DFT results

1. ReSSe (space group R3m): PBE+D3(BJ) density ρ 9.195 g/cm^3, mean NN distance 2.438 Å, a 3.131 Å, lattice parameter c 18.96 Å, ⟨d_NN⟩ (Re site, 6-fold coordination) 2.474 Å
2. Bi₂RuFeO₆ (space group C2/m), at p = 1.5 GPa: r2SCAN+rVV10 magnetic moment 0.60 μ_B/atom
3. Pt₅NiGe₂Si₂ (space group Cm), -3% biaxial strain parallel to (001): SevenNet-l3i5 (machine-learned potential) E_strain 17.56 meV per atom, half-trace of the in-plane stress tensor (compression negative) -6.310 GPa
4. hawleyite (cadmium(II) sulfide), ε_[111] = -1%, uniaxial: AM05 volume 25.2 Å^3/atom [experiment: unstrained CdS (F-43m): volume = 24.81 Å³/atom (diffraction)]
5. LaZr₃Si₄ (space group Pm), -2.25% biaxial strain parallel to (001): DFT (PBE) volume 19.2 Å^3/atom
6. CuMnF4 (space group Cmmm): PBE+U ΔH_f -2.39 eV atom⁻¹
7. cubic perovskite strontium titanium oxide, ε_[110] = -1%, uniaxial: PET-OMat-S+D3(BJ) (machine-learned potential) E_strain 1.042 meV per atom, uniaxial stress σ (positive in tension) -2.807 GPa
8. Ag₅InSnSb (space group Pmm2): DFT (PBE) density of states within about 0.2 eV of the Fermi energy 0.305 states/eV per atom